Q: What does MS2 give for CsKPdGe2 (P-6m2)?
A: The formation energy is 0.0 eV per atom.

Task: estimate the HISS result for K3Sc3Se2STe3 (Cm).
Answer: computed band gap 2.0 eV

Q: What does HSE give for W2ZrSi6 (C222, #21)?
A: The computed band gap is 0.0 eV.

Task: estimate the HSE result for zeta′-SnAu5 (under uniaxial strain of +1.5% in the [0001] direction).
Answer: volume 18 Å³ per atom
Experiment gives unstrained SnAu5 (R32) a volume of 17.88 Å³/atom (diffraction).

Task: estimate the HSE result for Sc3AlN4 (I4/mmm).
Answer: computed band gap 1.4 eV

Task: estimate the HSE result for CsRbAuBi (Ama2) (on the lattice of CsKAuBi).
Answer: computed smallest direct gap 1.471 eV

Task: estimate the GGA-PBEsol result for SrCa2Zn3 (P4/mmm).
Answer: resistivity times mean free path, ρλ (in the basal plane) 11.64 10⁻¹⁶ Ω m², resistivity times mean free path, ρλ (along c) 16.68 10⁻¹⁶ Ω m², Poisson's ratio (Hill average) 0.228, longitudinal speed of sound in a polycrystal 3.969 km/s, transverse speed of sound in a polycrystal 2.355 km/s and elastic Debye temperature 265.6 K

Task: estimate the GGA-PBEsol result for Zr2N2Se (P63/mmc) (-1% biaxial strain in the (0001) plane) (remark: without LO-TO splitting).
Answer: highest zone-center phonon 621 cm⁻¹

Q: What does GGA-PBEsol give for MoTaN (P4/nmm, #129)?
A: The elastic constant C33 is 563.8 GPa, the elastic constant C44 is 148.5 GPa, the Poisson's ratio (Hill average) is 0.264, the longitudinal speed of sound in a polycrystal is 6.586 km/s, the transverse speed of sound in a polycrystal is 3.731 km/s and the elastic Debye temperature is 537.0 K.

Task: estimate the r²SCAN result for Ga3NO3 (R-3m, #166).
Answer: density 6.282 g/cm³, mean distance to the nearest neighbour 1.917 Å, lattice constant a 5.841 Å, lattice constant c 14.55 Å and mean distance from the Ga site to its first shell of neighbours 1.992 Å

Q: What does DD-r2SCANH give for Ba3PtO4 (I4/mmm)?
A: The computed band gap is 3.6 eV.

Task: estimate the SCAN result for fluorite-type PtSn2 (Fm-3m).
Answer: density of states within about 0.2 eV of the Fermi level 0.289 states/eV per atom and mean Fermi velocity 9.209 10⁵ m/s

Q: What does MEAM (force field) give for NiV (P21/m, #11) (under uniaxial strain of -1.6% in the [010] direction)?
A: The lowest optical phonon at the zone centre (negative if imaginary) is 166.8 cm⁻¹.

Task: estimate the GGA-PBEsol result for HgTl2F2 (I4/mmm) (remark: doubtful).
Answer: mean electronic relative permittivity 5.855 and long-wavelength refractive index (mean over directions) 2.420

Task: estimate the r²SCAN result for Al2InPAs2 (P3m1, #156) (remark: without LO-TO splitting).
Answer: highest zone-center phonon 422 cm⁻¹

Task: estimate the r²SCAN result for CuRu (Pmma, #51).
Answer: volume 13 Å³ per atom

Task: estimate the B3PW91 result for CS2 (R-3c, #167) (under 4 GPa).
Answer: computed smallest direct gap 3.530 eV

Task: estimate the r²SCAN result for Ca3CdO4 (Pmmm) (-1.5% biaxial strain in the (001) plane, other dimensions held).
Answer: static dielectric constant 14

Task: estimate the SevenNet-l3i5+D3(BJ) (machine-learned potential) result for NbOBr2I (C2/m).
Answer: formation energy -1.4 eV per atom

Task: estimate the Stillinger-Weber (force field) result for Cd6SeS3Te2 (C2, #5).
Answer: shear modulus (Hill average) 28.84 GPa, Young's modulus (Hill average) 72.90 GPa, highest zone-centre vibration of the computed cell 365.9 cm⁻¹, energy of mixing from Cd3Se2Te and Cd3S2Te in the I-4m2 structure 1.517 meV/atom, Poisson's ratio (Hill average) 0.264 and longitudinal speed of sound in a polycrystal 4.067 km/s

Q: What does GGA-PBEsol give for chalcopyrite ZnSiN2?
A: The volume is 10 Å³ per atom.

Task: estimate the MACE-MPA-0 (machine-learned potential) result for Cd3In3P3SeS2 (Cm).
Answer: transverse speed of sound in a polycrystal 2.078 km/s and elastic Debye temperature 232.0 K

Q: What does MACE-MPA-0 (machine-learned potential) give for Al3CuNiPt (P4mm, #99)?
A: The bulk modulus is 166 GPa.

Task: estimate the DFT-LDA result for NiRh2 (Immm, #71) (remark: doubtful: it includes the strain energy of another functional's geometry).
Answer: formation energy 0.1 eV per atom